DFT results

1. monoclinic AgCu₃Cl₂Br₂ (space group No. 6), tellurium-on-bromine substitution (next to 4 Cu), dopant: Te, 25%: PBEsol computed largest gap near E_F 0.244 eV, computed HOMO-LUMO gap 0.000 eV
2. tetragonal KIn₂Ga₂ (space group No. 139), (100) slab, 4.6-Å-thick slab: PBE E_vac − E_F 3.24 eV
3. monoclinic HfZr₂N₃ (space group No. 10): PBE lattice constant a 5.614 Å, lattice parameter b 3.233 Å, unit-cell edge length c 7.939 Å
4. tetragonal LaTi₂TaO₈ (space group No. 119): PET-OMat-S (machine-learned potential) average volume per atom 13.4 Å³ per atom
5. monoclinic PtMo₃Te₂Se₆ (space group No. 6): PBE DOS within ~0.4 eV of E_F 0.318 states/eV per atom
6. tetragonal Al₂CoCu (space group No. 123), (110) slab, 6.0-Å-thick slab: PBE E_vac − E_F 4.70 eV
7. trigonal Ga₃AlAs₂Sb₂ (space group No. 156), (11-20) slab, 8.4-Å-thick slab: PBE electron affinity (EA) 3.91 eV
8. cubic AlP, (110) slab, 13.5-Å-thick slab: r²SCAN electron affinity (EA) 4.53 eV
9. Zr₂CSn MAX phase: MS2 DOS within ~0.4 eV of E_F 0.373 states/eV per atom
10. VRh2Sn (space group I4/mmm): PET-OMat-S (machine-learned potential) average volume per atom 15.4 Å³ per atom; vs lab value: volume 15.04 Å³/atom (diffraction)
11. SnZnSeTe (space group R3m), neutral Te-on-Sn antisite, 28-atom cell, from the pure elements: LDA (remark: doubtful: it includes the strain energy of another functional's geometry) formation energy 1.23 eV
12. orthorhombic ZnBi₂O₆ (space group No. 31): PBE (remark: doubtful: it includes the strain energy of another functional's geometry) ΔH_f -0.82 eV per atom